DFT results

When manganese substituting for vanadium in VW<sub>2</sub> (I4/mmm) (site fraction 1/9) is calculated with BEEF-vdW, the density of states within about 0.4 eV of the Fermi energy is 0.495 states/eV per atom.
We ran r2SCAN+D3(BJ) on a two-dimensional crystal of rhombohedral AlCl3 (aluminum chloride) (R-3, #148) (1L nanosheet) and found that its computed energy gap is 6.31 eV.
When Hf<sub>2</sub>WIrO<sub>8</sub> (Cmm2) is calculated with PBEsol, the computed energy gap is 0.00 eV.
When a (110)-oriented Ni<sub>4</sub>Zn surface (I4/m) (7.8 Å thick) is calculated with PBEsol, the mean nearest-neighbour (NN) spacing is 2.394 angstrom, the distance between the top and bottom atomic planes of the slab is 6.781 angstrom and the closest atom–atom distance is 2.357 angstrom.
We ran PBEsol on ordered BaSe<sub>0.2</sub>S<sub>0.6</sub>Te<sub>0.2</sub> (Imm2) and found that its heat of formation is -2.01 eV per atom.
We ran HSE06 on Ag substituting for Cu in YCuTe2 (P2/m) (25% Ag) and found that its computed largest E<sub>g</sub> near the Fermi energy is 1.049 eV and its computed energy of the lowest unoccupied state relative to the highest occupied state is 1.049 eV. Measurements on undoped YCuTe2 (low-temperature trigonal, P-3m1) find a band gap of 0.6 eV (ceramic).
We ran OFR2 on a (101)-oriented SrRu<sub>2</sub>Ge<sub>2</sub> surface (I4/mmm) (11.9 Å thick) (remark: doubtful: it includes the strain energy of another functional's geometry) and found that its specific surface energy is 1.66 J/m^2.
We ran r2SCAN+D3(BJ)-ATM on the (110) surface of PdAsO4 (I41md) (6.9 Å film) and found that its density of states within about 0.2 eV of the Fermi energy is 0.380 states/eV per atom.
When a neutral aluminum-on-iron antisite in Bi<sub>2</sub>FeAlO<sub>6</sub> (R-3) (cell size N<sub>atoms</sub> = 40) is calculated with r2SCAN+rVV10 (remark: not the ground state), the total magnetic moment per cell is 15 μ_B and the maximum local spin moment is 4.048 μ_B.
When Zr2WGe2 (P4/mbm) is calculated with TASK, the density of states within about 0.2 eV of the Fermi energy is 0.257 states/eV per atom.
We ran PBEsol+SOC on Bi substituting for S (site 2 of 2) in La2S3 (C2/m) (16.7% Bi) (remark: doubtful: the moment doesn't fit the electron count, so bands are partly filled on this k-mesh) and found that its total magnetic moment per cell is 0.609 μ_B, its maximum local spin moment is 0.182 μ_B and its magnitude of the largest atomic orbital magnetic moment is 0.099 μ_B.
We ran HSE06 on a (11-20)-oriented CsCrSe<sub>2</sub> surface (R-3m) (7.7 Å thick) (remark: doubtful: it includes the strain energy of another functional's geometry) and found that its specific surface energy is 0.33 J/m^2.
We ran r2SCAN on a (100)-oriented ordered In<sub>0.6</sub>Al<sub>0.4</sub>Sb surface (I-4m2) (6.8 Å thick) and found that its IP is 4.85 eV.
We ran r2SCAN on a (100)-oriented Ti<sub>2</sub>VO<sub>6</sub> surface (Pnnm) (7.0 Å thick) and found that its magnetic moment is 0.11 μB/atom.
When a neutral Rb-on-K antisite in RbKCd2As2 (P4mm) (24-atom cell, from the pure elements) is calculated with PET-OMAD-S (machine-learned potential), the E<sub>form</sub> is 0.04 eV.
When a substitutional aluminum atom in alpha-Co (P6<sub>3</sub>/mmc) (site fraction 1/36) is calculated with r2SCAN, the energy of substitution is -0.50 eV.
When a (10-11)-oriented Ag<sub>2</sub>CuAl<sub>2</sub> surface (R-3m) (4.9 Å thick) is calculated with r2SCAN (remark: doubtful: the reference from which the result counts may be unsound), the specific surface energy is 1.06 J/m^2.
When PtCoO<sub>2</sub> (R-3m) is calculated with OFR2 (remark: doubtful), the density of states within about 0.4 eV of the Fermi energy is 0.237 states/eV per atom.
When a (100)-oriented ordered Rb<sub>0.5</sub>Li<sub>0.5</sub>Cl surface (P4/nmm) (4.7 Å thick) is calculated with v2-sregTM, the conduction band minimum below the vacuum level is 1.44 eV.
When Ge substituting for Ga in Nb2GaC MAX phase (P63/mmc) (1 in 8) is calculated with r2SCAN+SOC, the energy of substitution is 0.13 eV.
When tin substituting for gallium in MgPd<sub>2</sub>Ga (P6<sub>3</sub>/mmc) (site fraction 1/8) is calculated with optPBE-vdW (remark: doubtful: it includes the strain energy of another functional's geometry), the energy of substitution is 0.37 eV.
When Hf<sub>6</sub>TiN<sub>7</sub> (I4/mmm) is calculated with r2SCAN, the a is 3.177 angstrom and the lattice parameter c is 31.50 angstrom.
When a neutral vacancy on the platinum sublattice in PtAu<sub>3</sub>Ag<sub>4</sub> (P-1) (32-atom supercell, elemental reference states) is calculated with r2SCAN, the E<sub>form</sub> is 1.12 eV.
We ran HSE06 on Sb3Te2Se2 (C2/m) and found that its computed energy gap is 0.00 eV.
When a (110)-oriented Ti<sub>2</sub>Nb<sub>2</sub>CN<sub>3</sub> surface (P4/mmm) (6.5 Å thick) is calculated with PBEsol+DMFT, the largest local d moment surviving at long times in the paramagnet is 0.153 μ_B, the largest equal-time local magnetic moment of any d shell is 1.609 μ_B and the quasiparticle mass renormalization is 1.131.
We ran HSE06 on a (010)-oriented ordered In<sub>0.8</sub>Ga<sub>0.2</sub>P<sub>0.8</sub>Sb<sub>0.2</sub> surface (Imm2) (8.4 Å thick) and found that its IP is 4.94 eV.
When La<sub>5</sub>Lu<sub>3</sub>Si<sub>8</sub>O<sub>28</sub> (P1) is calculated with SevenNet-0 (machine-learned potential), the average volume per atom is 13.2 Å3/atom.
We ran PET-OMat-S (machine-learned potential) on Al<sub>2</sub>Ga<sub>3</sub>Sb<sub>3</sub>Se<sub>3</sub> (Pmm2) and found that its polycrystalline shear wave velocity is 2.078 km/s and its Debye temperature from elastic constants is 222.3 K.
When the (101) surface of NaPoSe2 (I41/amd) (16.0 Å film) is calculated with PBEsol, the specific surface energy is 0.26 J/m^2.
We ran r2SCAN on ordered Ba<sub>0.5</sub>Sr<sub>1.5</sub>NiO<sub>4</sub> (Amm2) (remark: doubtful: it includes the strain energy of another functional's geometry) and found that its energy relative to the composition-weighted average of Ba<sub>2</sub>NiO<sub>4</sub> and Sr<sub>2</sub>NiO<sub>4</sub> in their I4/mmm forms is 8.542 meV atom⁻¹.
We ran PBEsol on strontium substituting for ytterbium in MgYbGa<sub>4</sub> (P-6m2) (site fraction 1/6) (remark: doubtful) and found that its density of states within about 0.4 eV of the Fermi energy is 1.068 states/eV per atom.
When a neutral O vacancy (site 3 of 3) in BaSrGeO4 (P21/m) (28-atom cell, from the pure elements) is calculated with r2SCAN, the E<sub>form</sub> is 4.25 eV.